Calculated properties

When BaNiSn3 [I4mm] is calculated with r2SCAN, the V/N is 25.6 Å3/atom.
When NaTi2O4 [Pnma] is calculated with r2SCAN, the V/N is 10.4 Å3/atom. As measured, it has a volume of 10.51 Å³/atom (diffraction).
When orthorhombic CaV2O6 [Pbcn] is calculated with HSE06, the V/N is 11.3 Å3/atom.
When tetragonal AgZn2GaS4 [I-4] is calculated with r2SCAN+rVV10, the V/N is 20.2 Å3/atom.
We ran HSE06 on HfVO4 [C2/m] and found that its V/N is 12.9 Å3/atom.
We ran r2SCAN on orthorhombic Au3InBi2 [Cmcm] and found that its V/N is 24.6 Å3/atom.
When BaCdS2 [Pnma] is calculated with r2SCAN+rVV10, the V/N is 26.3 Å3/atom. In experiments on it, the volume is 26.38 Å³/atom (diffraction).
When rhombohedral Hf2Mn3Ir [R-3m] is calculated with r2SCAN, the V/N is 15.9 Å3/atom.